DFT results

Task: estimate the PBE result for Pb2CdSe3 (space group P-3m1, #164).
Answer: calculated E_g 0.5 eV

Task: estimate the HSE06@PBE result for ordered Hf0.75Zr0.25O2 (space group P1, #1) (+1.5% biaxial strain in the (001) plane, other dimensions held).
Answer: calculated E_g 6.0 eV

Task: estimate the PBEsol+D3(BJ) result for GaAl2AsSb2 (space group Imm2, #44) (at 6 GPa).
Answer: calculated E_g 0.6 eV

Task: estimate the LAK result for SrC2N2S2 (space group C2/c, #15).
Answer: calculated E_g 4.2 eV

Task: estimate the TPSS result for ordered W0.75Mo0.25S2 (space group Imm2, #44) (-3% uniaxial strain along [100]).
Answer: calculated E_g 0.9 eV
As measured, W0.75Mo0.25S2 (alloy, P63/mmc) has a band gap of 2.27 eV (1 layer, 300 K, scanning tunnelling spectroscopy).

Q: What does r2SCAN give for PrTiO2S (space group P4/mmm) (remark: not the ground state)?
A: The calculated E_g is 0.0 eV.

Q: What does LDA give for Na6ZnGa2 (space group R-3m, #166)?
A: The calculated E_g is 0.0 eV.

Q: What does HSE06@PBE give for LaYAl2O6 (space group R32, #155) (-1.5% biaxial strain in the (0001) plane, other dimensions held)?
A: The calculated E_g is 6.6 eV.

Q: What does HSE06@PBE give for SnS2 (space group Fd-3m, #227)?
A: The calculated E_g is 2.0 eV.
In experiments on SnS2 (P-3m1), the band gap is 2.2 eV (298 K, direct).

Q: What does LAK give for Si3C2Ge (space group P3m1) (at 4.5 GPa)?
A: The calculated E_g is 0.0 eV.

Task: estimate the PBEsol result for Nb2PbS (space group Imm2).
Answer: calculated E_g 0.0 eV

Q: What does HSE06@PBE give for ordered MgTe0.25S0.25Se0.5 (space group Pm, #6)?
A: The calculated E_g is 2.7 eV.

Q: What does r2SCAN+rVV10 give for Mn2SbCl (space group P3m1, #156)?
A: The calculated E_g is 0.0 eV.

Q: What does HSE03 give for Pb2ZrTiO6 (space group Imm2) (remark: doubtful: the cell's symmetry or starting geometry may have kept it from a lower structure)?
A: The calculated E_g is 3.5 eV.

Task: estimate the r2SCAN result for MnZnSb2O7 (space group C2, #5) (+0.8% uniaxial strain along [010]).
Answer: calculated E_g 0.5 eV

Q: What does PBEsol give for InAl3As4 (space group Amm2) (-1.5% biaxial strain in the (010) plane, other dimensions held)?
A: The calculated E_g is 1.0 eV.

Task: estimate the PBE0@PBE result for MgHgZnTe3 (space group P3m1) (-4.5% biaxial strain in the (0001) plane).
Answer: calculated E_g 1.7 eV

Task: estimate the HSE06 result for SnSi2CGe2 (space group P3m1, #156) (at 8 GPa).
Answer: calculated E_g 0.0 eV

Q: What does GLLB-SC give for InAlSb2 (space group I-42d) (+2% biaxial strain in the (001) plane)?
A: The calculated E_g is 0.9 eV.

Q: What does GLLB-SC give for 10H-SiC (space group P3m1, #156) (-2% uniaxial strain along [0001])?
A: The calculated E_g is 3.2 eV.
Measurements on unstrained SiC (4H, P63mc) find a band gap of 3.26 eV (below 5 K).

Q: What does r2SCAN+rVV10 give for AlBCTe (space group P3m1, #156)?
A: The calculated E_g is 0.0 eV.

Q: What does HSE06@PBE give for GeC (space group Pnnm, #58)?
A: The calculated E_g is 0.8 eV.

Q: What does r2SCAN give for In3PAsSb (space group Imm2, #44)?
A: The calculated E_g is 0.1 eV.

Q: What does HSE06 give for CaBrCl (space group P2/m, #10) (+1.2% biaxial strain in the (001) plane)?
A: The calculated E_g is 6.3 eV.